Calculated properties

Within HSE06@PBE, the (010) Zn$_{2}$Na$_{2}$S$_{3}$ surface (#14) (3.5 Å slab) is found to have a theoretical band gap of 3.65 eV. In the lab, bulk Zn2Na2S3 (C2/c) shows a band gap of 3.6 eV (powder, diffuse reflectance).
the (10$\bar{1}$0) wurtzite CdSe surface (14.9 Å slab) was studied in DFT-PBE, where its theoretical band gap equals 1.07 eV. As measured, bulk CdSe (P63mc) has a band gap of 1.74 eV (300 K).
A neutral Si monovacancy (site 2 of 2) in GeSi$_{3}$O$_{8}$ (#10) (48-atom supercell) was studied in DFT-PBE (remark: doubtful: the moment doesn't fit the electron count, so bands are partly filled on this k-mesh), where its net spin moment of the cell equals 2.666 μB and its largest spin moment on one atom equals 0.288 μB.
the (110) cubic BAs surface (#216) (6.8 Å slab) was studied in PBEsol+D3, where its ionization energy equals 5.15 eV.
Within MACE-MPA-0+D3(BJ) (machine-learned potential), SnZr$_{2}$GeSi$_{2}$N$_{8}$ (#6) is found to have a volume of 13.6 Å³/atom.
the (0001) ilmenite-type SnMgO$_{3}$ surface (18.6 Å slab) was studied in DFT-PBE (remark: doubtful: it includes the strain energy of another functional's geometry), where its surface energy equals 0.98 J/m2.
Al$_{2}$GaSb$_{3}$ (#156) was studied in HSE06@PBE, where its theoretical smallest direct gap equals 0.964 eV.
Cd$_{4}$Zn$_{4}$S$_{4}$Se$_{3}$Te (#6) was studied in DFT-PBEsol, where its mean electron effective mass equals 0.09 m_e.
BiSb$_{3}$Se$_{4}$Te$_{2}$ (#6) was studied in PET-MAD-S 1.6+D3(BJ) (machine-learned potential), where its bulk modulus equals 34 GPa.
the (100) CdBaPF surface (#129) (6.4 Å slab) was studied in HSE06@PBE, where its ionization energy equals 4.15 eV.
Within DFT (r2SCAN), the (110) L10 PdNi surface (3.8 Å slab) is found to have a density of states within about 0.2 eV of the Fermi level of 1.373 states/eV per atom, a spin polarisation near the Fermi level of -77.78 % and a largest spin moment on one atom of 1.055 μB.
Ge-site Bi (site 2 of 2) in MgCaGe$_{2}$Si$_{2}$ (#160) (sublattice concentration 1/8) was studied in DFT (LDA), where its density of states within about 0.4 eV of the Fermi level equals 0.298 states/eV per atom.